{"compound": "SiP", "space_group": "R3m", "system": "at 1 GPa", "method": "vdW-DF3-opt2", "calculated electronic band gap [eV]": 0.0, "experimental value": "SiP (Cmc21) at ambient pressure: band gap 1.71 eV"}